Calculations on Hf substituting for Sc (Hf(Sc)) in ScBiO3 (R3c, rhombohedral) (1 in 6) with PBEsol yield an a-axis lattice constant of 5.741 Å, a c of 14.28 Å, an average bond length at the dopant site (6 nearest neighbors) of 2.083 Å and a volumetric strain based on volume per atom of 0.559 %. Calculations on Pb substituting for Al (Pb(Al)) (next to 1 As and 3 P) in Al4P3As (Amm2, orthorhombic) (1 in 16) with AM05 (remark: doubtful: it includes the strain energy of another functional's geometry) yield a substitutional energy of 2.25 eV. Calculations on the (100) surface of D023 ZrAl3 (I4/mmm) (10.0 Å film) with PBEsol yield a surface formation energy of 1.86 J m⁻². Calculations on the (11-20) facet of Al2AsSb (R3m, rhombohedral) (14.6 Å film) with revTPSS (remark: doubtful: it includes the strain energy of another functional's geometry) yield a surface formation energy of 0.57 J m⁻². Calculations on the (001) facet of NaCl-type gallium nitride (6.4 Å film) with r2SCAN+D3(BJ) (remark: doubtful: it includes the strain energy of another functional's geometry) yield a surface formation energy of 1.54 J m⁻². With HSE06, we obtain for Cs3Sn2PbBr9 (P-3m1, trigonal) a calculated band-gap energy of 1.10 eV. Calculations on Ta substituting for Zr in ZrVN2 (P-3m1) (under -4.5% of biaxial strain in the (0001) plane (on the ordered crystal's own axes), 1 in 9) with PBEsol yield a DOS within ~0.4 eV of EF of 0.518 states/eV per atom. With PET-MAD-S 1.6 (machine-learned potential), we obtain for Bi substituting for Te (Bi(Te)) (site 2 of 3) in Hg2Zn4Se3Te3 (P3m1, trigonal) (1 in 9) a substitutional energy of 1.72 eV. Calculations on a neutral Ge-site vacancy (V(Ge)) (site 7 of 7) in Sn2SiGe7 (Cm, monoclinic) (30-atom cell) with r2SCAN yield an average outward breathing displacement of the defect's nearest neighbours of -0.268 Å and a largest displacement magnitude among host-lattice atoms of 0.311 Å. Calculations on a neutral Al interstitial in Al2NP (P3m1) (36-atom cell, from the pure elements) with PBE yield a formation energy E_f of 1.73 eV. With MS2, we obtain for a neutral B-site vacancy (V(B)) in a sheet of boron nitride (BN) (32-atom cell) a net μ_spin per cell of 3 μB and a maximum atom-resolved spin moment of 0.582 μB. Calculations on face-centered cubic rhodium metal with PBEsol yield a DOS within ~0.4 eV of EF of 1.333 states/eV per atom. With PBEsol, we obtain for Ba substituting for Sr (Ba(Sr)) in SrPd2As2 (I4/mmm, tetragonal) (1 in 5) a substitutional energy of 0.12 eV. With PBEsol, we obtain for GeSi5 (P2/m, monoclinic) an a-axis lattice constant of 5.461 Å, a b lattice parameter of 3.870 Å, a c of 11.62 Å and a β (conventional cell) of 90.02 deg. With PET-MAD-S 1.6 (machine-learned potential), we obtain for HfWO4 (Pc, monoclinic) an average volume per atom of 10.9 Å³ per atom. With PET-OMat-S (machine-learned potential), we obtain for a neutral P-site vacancy (V(P)) in InAlPSb (P3m1, trigonal) (36-atom cell, from the pure elements) a formation energy E_f of 2.52 eV. With PBEsol, we obtain for MgZn3Sn2Si2O12 (R3, rhombohedral) an average volume per atom of 10.2 Å³ per atom. Calculations on WMo2 (P-3m1, trigonal) with PBE yield a DOS within ~0.2 eV of EF of 0.553 states/eV per atom and an average Fermi velocity of 7.816 10⁵ m/s. With PBE, we obtain for a neutral Mg antisite on the Cd site (Mg(Cd)) in MgCdTe2 (R3m, rhombohedral) (28-atom cell, from the pure elements) a formation energy E_f of -0.84 eV. With HSE06@PBE, we obtain for Bi2SeSCl2 (Pmc21, orthorhombic) a calculated band-gap energy of 2.31 eV. Calculations on the (10-10) facet of PbCdTe2 (R-3m, rhombohedral) (7.8 Å film) with PBE yield a mean nearest-neighbour (NN) spacing of 2.917 Å, a geometric slab thickness excluding atomic radii of 7.838 Å and a minimum nearest-neighbour distance of 2.792 Å. Calculations on the (11-20) facet of HfWC (P3m1, trigonal) (4.6 Å film) with PBEsol yield a surface formation energy of 3.14 J m⁻². Calculations on Sn3Si2GeO12 (P2, monoclinic) with PBEsol (remark: doubtful) yield a hole effective mass (harmonic mean over directions) of 4.553 m₀. With WC, we obtain for the (10-10) surface of Na2LiF3 (P-3m1) (8.2 Å film) a surface formation energy of 0.81 J m⁻². Calculations on the (100) facet of o-hafnia (Pca21, orthorhombic) (5.2 Å film) with r2SCAN yield a calculated band-gap energy of 4.60 eV. As measured, bulk HfO2 (P21/c) has a band gap of 5.9 eV. Calculations on the (100) surface of NiPb3P4 (I-42m) (11.9 Å film) with r2SCAN yield a work function φ of 4.33 eV. With PBE, we obtain for a neutral Ce vacancy in ceria (CeO2) (Fm-3m) (24-atom cell) a net μ_spin per cell of 4 μB and a maximum atom-resolved spin moment of 0.357 μB. Calculations on the (11-20) surface of GaAl3As4 (P-3m1) (9.3 Å film) with PBE yield a work function φ of 5.10 eV. Calculations on InAlSb2 (I-42d, tetragonal) with PBEsol yield an elastic stiffness coefficient c44 of 32.02 GPa, an isotropic Poisson ratio (VRH) of 0.281, a hardness (Vickers, empirical estimate) of 3.740 GPa, a longitudinal sound velocity vl (polycrystalline) of 4.020 km s⁻¹, a speed of sound (shear waves, polycrystal) of 2.219 km s⁻¹ and a Debye temperature from elastic constants of 232.4 K. Calculations on neutral C in an interstitial position (C(i)) in δ-molybdenum mononitride (P63mc, hexagonal) (32-atom cell) with r2SCAN yield a DOS within ~0.4 eV of EF of 0.392 states/eV per atom. Calculations on Cu2NiSn (Ama2, orthorhombic) with MACE-MPA-0 (machine-learned potential) yield an average volume per atom of 13.9 Å³ per atom. In the lab, Cu2NiSn (Fm-3m) shows a volume of 13.26 Å³/atom (diffraction). Calculations on a neutral Ru antisite on the Al site (Ru(Al)) in RuCuAl4 (P4/mmm, tetragonal) (24-atom cell) with PBEsol yield an average outward breathing displacement of the defect's nearest neighbours of -0.162 Å and a largest displacement magnitude among host-lattice atoms of 0.557 Å.